DFT results

| formula | space group | system | functional | result | measured |
|---|---|---|---|---|---|
| D03 Fe₃Ga | Fm3̄m, cubic | at p = 6 GPa | WC | net moment 1.50 μB/atom | - |
| RbBrF₂ | P6₃/mmc, hexagonal | (0001)-plane biaxial strain: -1% | r²SCAN | volume 26.8 Å³/atom | - |
| ZnGeN2 | R-3m | on the lattice of ZnSiN2 | DSH | calculated band gap 3.07 eV | unstrained ZnGeN2 (Pna21): band gap = 3.3 eV (approximate value) |
| Pb₃PtS₇Te | R3m, rhombohedral | - | evGW0@r2SCAN | calculated band gap 1.30 eV | - |
| BaSrAg₂P₂ | P3̄m1, trigonal | - | r²SCAN | calculated band gap 0.39 eV | - |
| TaTe2 | P63/mmc | on the lattice of VTe2 | HSE06 | calculated band gap 0.00 eV | unstrained TaTe2 (C2/m): band gap = 0 eV (metallic, no gap) |
| Ni₂CuAl₃ | Cmmm, orthorhombic | at p = 5 GPa | PBEsol | density of states within about 0.2 eV of the Fermi level 0.264 states/eV per atom | - |
| GaPTe2 | R-3m | - | r²SCAN | density of states within about 0.2 eV of the Fermi level 0.239 states/eV per atom; mean Fermi velocity 5.807 10⁵ m/s | - |